Simulation summary

| compound | space group | case | functional | remark | result | observed |
|---|---|---|---|---|---|---|
| HgS (mercury(II) sulfide) | P3_121, no. 152 | - | GGA-PBEsol | - | calculated band gap 0.00 eV | band gap = 2.0 eV (hexagonal, 300 K) |
| Zr3CN | R-3, no. 148 | -3% isotropic strain within the (0001) plane | LDA | - | calculated band gap 0.00 eV | - |
| Ga2NP | P-4m2 | - | RPBE | - | volume 16.7 Å³/atom | - |
| cubic double perovskite caesium silver indium bromide | - | - | HSE03 | - | calculated band gap 0.96 eV | optical gap = 2.36 eV (powder, diffuse reflectance) |
| SnWO5 | Pc, no. 7 | - | PET-MAD-S 1.6 (machine-learned potential) | - | shear modulus (Hill average) 47.26 GPa; Young's modulus (Hill average) 121.2 GPa | - |
| CdSe (cadmium(II) selenide) | - | atomically thin sheet | HSE06@PBE | - | calculated band gap 1.03 eV | - |
| RhNi | R-3m, no. 166 | - | revTPSS | - | volume 12.2 Å³/atom | - |
| TaSi5C6 | P3m1 | - | PET-OMat-S (machine-learned potential) | - | bulk modulus 202 GPa | - |
| 2H-SiC | P63mc | -2.25% uniaxial strain along [11-20], other dimensions held | GGA-PBEsol | - | static permittivity 10.5 | unstrained SiC (phase not stated): static permittivity = 9.72 (single crystal, infrared Lorentz oscillator parameter) |
| Al2Ru | Fm-3m, no. 225 | - | LDA | - | lowest optical phonon at the zone centre (negative if imaginary) 269.5 cm⁻¹ | - |
| GeSb2Te4 (GST-124) | I-4m2, no. 119 | 1 GPa | GGA-PBEsol | - | volume 30.1 Å³/atom | - |
| Sn2PtS4Se2 | P3m1, no. 156 | 4 GPa | PBE+D3(BJ) | - | volume 19.8 Å³/atom | - |
| TiTaAl4 | Amm2 | -2% biaxial strain in the (010) plane | GGA-PBE | - | lattice constant a 3.922 Å; lattice constant b 3.987 Å; lattice constant c 12.00 Å; density 5.957 g/cm³; mean distance to the nearest neighbour 2.708 Å; shortest distance from Ta to its first shell of neighbours 2.724 Å | - |
| Sr2GaTaO6 (strontium gallium tantalate) | I4/m, no. 87 | -1% isotropic strain within the (001) plane | GGA-PBE | - | mean electron mass 1.41 m_e | - |
| Y2Sc2Al3N7 | R-3m, no. 166 | - | PET-MAD-S 1.6 (machine-learned potential) | - | energy of formation -1.66 eV/atom | - |
| ordered ZnSe0.5Te0.5 | Pmmm, no. 47 | - | WC | doubtful | density of states within about 0.4 eV of the Fermi level 0.345 states/eV per atom | - |